Calculated properties

PBE predicts that LiGeBO4 in I-4, #82 has a net magnetization of 0.00 Bohr magnetons per atom.
r2SCAN gives KMoF4 in C2, #5 an E_form of -2.74 eV per atom.
r2SCAN+rVV10 predicts that Tl3PS4 in C2/m, #12 has an E_form of -0.50 eV per atom.
r2SCAN predicts that AlRh(BO3)2 in R-3, #148 has an ion-clamped dielectric constant (r²SCAN) of 4.33.
r2SCAN+rVV10 predicts that RaBaPo2Te2 in C2 has a net magnetization of 0.00 Bohr magnetons per atom.
r2SCAN+rVV10 predicts that KAuO2 in Cmcm, #63 has a shear elastic modulus of 18 GPa and a modulus of elasticity in tension of 46 GPa.
r2SCAN gives Co6H in C2/m, #12 a mean atomic volume of 9.6 Å3/atom.
r2SCAN+rVV10 gives CaRu2As2 in I4/mmm, #139 a mean atomic volume of 17.9 Å3/atom.
r2SCAN gives MgV3O6 in R3 a mean atomic volume of 9.9 Å3/atom.
r2SCAN predicts that pyrite-type MgTe2 in Pa-3 has a mean atomic volume of 29.6 Å3/atom. In the lab, it shows a volume of 28.89 Å³/atom (diffraction).
r2SCAN, for its lowest face predicts that layered LiNbO2 has a surface formation energy per unit area of 1.14 J/m^2 and an ionisation energy (IE) for this crystal face of 1.29 eV.
r2SCAN predicts that LaAg3F12 in Im-3 has an E_form of -2.00 eV per atom.
r2SCAN predicts that KFe4O7 in P312, #149 has a maximum magnetic moment on an individual atom of 3.56 Bohr magnetons, a μ_0M_s of 0.00 T, an absolute DOS spin polarization at EF of 0.0 % and a ferromagnetic stabilization energy relative to the lowest competing magnetic order of -412 meV per magnetic atom.
r2SCAN+U gives CaNiF5 in C2/c, #15 a calculated minimum direct energy gap of 1.82 eV.
r2SCAN+rVV10 gives BaCdO2 in Pnma a B0 of 99 GPa.
r2SCAN+U+rVV10 gives Ca4CoO5 in R-3m, #166 a crystal density of 3.91 g/cm^3 and an energy relative to competing phases of 29 meV per atom.